Measurements on unstrained SiO2 (P42/mnm) find an optical gap of 8.75 eV (single crystal, 290 K, optical absorption threshold). GW (G0W0@PBE) predicts that α-quartz SiO2 (under biaxial strain of +2.4% in the (0001) plane) has a computed smallest direct gap of 9.116 eV.

HSE06@PBE gives α-quartz BeF2 (under biaxial strain of +1.5% in the (0001) plane) a computed smallest direct gap of 10.77 eV.